NaBiSe2 (R-3m) by hybrid DFT (HSE06) => theoretical direct gap E_g^dir 1.81 eV
AuTaO4 (Cmmm) by hybrid DFT (HSE06) => theoretical direct gap E_g^dir 2.98 eV
GeS (Pnma) by hybrid DFT (HSE06) => theoretical direct gap E_g^dir 0.37 eV [measured: GeS (layered orthorhombic, Pnma): smallest direct gap = 1.66 eV (nanostructure, 300 K, photoluminescence)]
RbSb (P21/c) by hybrid DFT (HSE06) => theoretical direct gap E_g^dir 1.23 eV, theoretical band gap with SOC 1.14 eV [measured: RbSb (P212121): band gap = 0.88 eV]
La4Al2O9 (P21/c) by hybrid DFT (HSE06) => theoretical direct gap E_g^dir 5.77 eV, ρ_calc 5.30 g cm⁻³, energy relative to the most stable decomposition products -7 meV per atom
GaHf2TaO8 (Imm2) by hybrid DFT (HSE06) => theoretical direct gap E_g^dir 4.48 eV, theoretical band gap with SOC 4.47 eV
Zn4B6O13 (I-43m) by hybrid DFT (HSE06) => theoretical direct gap E_g^dir 5.66 eV [measured: band gap = 5.82 eV (powder, absorption spectroscopy)]
Ag2PO3F (C2/c) by hybrid DFT (HSE06) => theoretical direct gap E_g^dir 2.70 eV, theoretical band gap with SOC 2.65 eV